Simulation summary

compound & symmetry & case & measured & theory & mean atomic volume [A^3/atom] \\
\hline
L11 PtCu & R-3m & uniaxial strain ε = -1% along [11-20] & - & MACE-MPA-0 (machine-learned potential) & 13.9 \\
Bi2Te3 & C2 & - & Bi2Te3 (R-3m): volume = 33.95 Å³/atom (diffraction) & GFN1-xTB (tight binding) & 30.5 \\
ScAsRu2O6 & C2/m & - & - & DFT (r2SCAN) & 11.1 \\
PtSSe & P3m1 & -3% biaxial strain in the (0001) plane & - & rev-vdW-DF2 & 19.6 \\